{"formula": "MAX-phase Ti2GeC", "xc": "DFT-r2SCAN", "V/N [Å^3/atom]": 13.3}
{"formula": "In2PO2N", "sg": "Cmc21", "xc": "DFT-r2SCAN", "V/N [Å^3/atom]": 16.7}
{"formula": "CaYN3", "sg": "Cm", "xc": "DFT-r2SCAN", "V/N [Å^3/atom]": 13.7}
{"formula": "CsCa(N3)Cl2", "sg": "P2/m", "xc": "r2SCAN+rVV10", "V/N [Å^3/atom]": 25.7}
{"formula": "LaRhIn", "sg": "P-62m", "xc": "DFT-PBEsol", "V/N [Å^3/atom]": 22.4}
{"formula": "Ca3Co4Si4", "sg": "I-43m", "xc": "DFT-r2SCAN", "V/N [Å^3/atom]": 16.2}
{"formula": "scheelite-type SrZnF4", "measured": "volume 14.42 Å³/atom (diffraction)", "xc": "DFT-HSE06", "V/N [Å^3/atom]": 14.7}
{"formula": "RuOsO2Br4", "sg": "C2/m", "xc": "optB86b-vdW", "V/N [Å^3/atom]": 20.8}
{"formula": "ZrTc3", "sg": "Fm-3m", "xc": "DFT-PBEsol", "V/N [Å^3/atom]": 15.5}
{"formula": "Mg2Al2Se5", "sg": "P-3m1", "xc": "optB86b-vdW", "V/N [Å^3/atom]": 23.4}
{"formula": "ThRh2Pb", "sg": "Fm-3m", "xc": "DFT-PBEsol", "V/N [Å^3/atom]": 20.0}
{"formula": "Cu2HgS3", "sg": "Imm2", "xc": "DFT-r2SCAN", "V/N [Å^3/atom]": 19.7}
{"formula": "Cu3In2Al", "sg": "P6/mmm", "xc": "DFT-PBEsol", "V/N [Å^3/atom]": 17.1}
{"formula": "MgAgAs", "sg": "F-43m", "measured": "volume 20.25 Å³/atom (diffraction)", "xc": "r2SCAN+rVV10", "V/N [Å^3/atom]": 20.4}
{"formula": "Na3LuF6", "sg": "P-1", "xc": "DFT-r2SCAN", "V/N [Å^3/atom]": 13.4}
{"formula": "MgHgZn", "sg": "P63/mmc", "xc": "DFT-r2SCAN", "V/N [Å^3/atom]": 18.9}
{"formula": "KZn2(BO3)Br2", "sg": "R32", "xc": "DFT-r2SCAN", "V/N [Å^3/atom]": 22.4}
{"formula": "ScNiC", "sg": "P42/mmc", "xc": "r2SCAN+rVV10", "V/N [Å^3/atom]": 12.9}
{"formula": "KAuS5", "sg": "Ibam", "measured": "volume 24.59 Å³/atom (diffraction)", "xc": "r2SCAN+rVV10", "V/N [Å^3/atom]": 24.3}
{"formula": "ScMgB2N", "sg": "R3m", "xc": "DFT-r2SCAN", "V/N [Å^3/atom]": 10.4}
{"formula": "ThZr(CN2)N2", "sg": "P4mm", "xc": "DFT-r2SCAN", "V/N [Å^3/atom]": 17.2}
{"formula": "K2Be2TeS4", "sg": "C2/m", "xc": "r2SCAN+rVV10", "V/N [Å^3/atom]": 23.3}
{"formula": "Cs4HgTeF4", "sg": "P3m1", "xc": "rev-vdW-DF2", "V/N [Å^3/atom]": 30.0}
{"formula": "RbCdSb", "sg": "Pnma", "xc": "HSE06+D3", "V/N [Å^3/atom]": 29.6}